Calculated properties

Th3P4-type La₃S₄
functional: PBE0
net magnetization: 0.00 μB per atom

β-gallium(III) selenide
functional: BLYP
enthalpy of formation: -0.59 eV/atom
measured: Ga2Se3 (phase not stated): formation enthalpy -406 kJ/mol, or -0.841 eV/atom (298 K, emf cell)

galaxite (manganese aluminate)
functional: BEEF-vdW
volume: 10.2 Å3/atom

orthorhombic rubidium tetrachlorocuprate [Cmce, no. 64]
functional: MS2
incompressibility: 17 GPa

half-Heusler niobium iron antimonide
functional: revPBE+D3
longitudinal elastic wave velocity: 5.90 km s⁻¹
transverse sound velocity: 3.23 km s⁻¹
T_D: 416 K
measured: Debye temperature 375 K (polycrystal, calorimetric, C/T vs T² fit below 11 K)

chalcopyrite copper iron sulfide
functional: rVV10
remark: the same as without the splitting, since it is a metal in rVV10
highest Γ-point phonon frequency including LO-TO splitting: 357 cm-1

hexagonal titanium diboride
functional: PBE
polycrystalline shear modulus G: 256 GPa
Young's modulus (isotropic average): 574 GPa
Poisson's ratio of a randomly oriented polycrystal: 0.123
C11: 648 GPa
C12: 68.9 GPa
C13: 105 GPa
measured: shear modulus 241 GPa (ceramic, ultrasonic velocity), Young's modulus 570 GPa (ceramic, commercial tile, manufacturer's static value), Poisson's ratio 0.11 (AlB2 type), C11 690 GPa (single crystal), C12 48.98 GPa (single crystal, 300 K), C13 95.25 GPa (single crystal, 300 K)

hexagonal Mn₅Si₃
functional: LDA
enthalpy of formation: -0.36 eV/atom
measured: formation enthalpy -200.83 kJ/mol (298 K)

zinc-blende cadmium sulfide [F4̄3m, no. 216]
functional: RPBE
enthalpy of formation: -0.64 eV/atom
measured: formation enthalpy -147.6 kJ/mol (powder, 298 K, oxide melt drop solution calorimetry)

TlHgCl3 [Pnma], on the r2SCAN+rVV10 structure
functional: r²SCAN0
calculated bandgap energy: 4.40 eV
measured: band gap 2.74 eV (single crystal, 292 K, optical absorption edge)

alpha-copper indium diselenide
functional: LDA
polycrystalline shear modulus G: 24.4 GPa
Young's modulus (isotropic average): 65.6 GPa
Poisson's ratio of a randomly oriented polycrystal: 0.343
C11: 88.8 GPa
C12: 60.0 GPa
C13: 60.1 GPa
measured: shear modulus 21.81 GPa (polycrystal, 295 K, from pulse-echo speeds of sound), Young's modulus 58.94 GPa (polycrystal, 295 K, from pulse-echo speeds of sound), Poisson's ratio 0.35 (polycrystal, 295 K, from pulse-echo speeds of sound)

cubic lead fluoride [Fm3̄m, no. 225]
functional: r²SCAN0
remark: of the electrons alone, at long wavelengths
refractive index (RI): 1.72
n_max − n_min: 0.000
measured: refractive index 1.7722 (at 550 nm, 293 K)

cubic praseodymium hexaboride [Pm3̄m, no. 221]
functional: SCAN
unit-cell edge length a: 4.130 Å
measured: a = 4.13 Å (cubic, X-ray diffraction)

rhombohedral Sb2Te3 [R-3m]
functional: B3LYP
remark: it relaxed far from the starting structure
calculated bandgap energy: 1.34 eV
measured: band gap 0.3 eV (300 K)

rock-salt LaN [Fm-3m]
functional: vdW-DF3-opt2
unit-cell edge length a: 5.276 Å
measured: a = 5.295 Å (NaCl type)

tetragonal spinel lithium zinc niobate
functional: HSE06+D3
volume: 10.7 Å3/atom
measured: volume 11.09 Å³/atom (diffraction)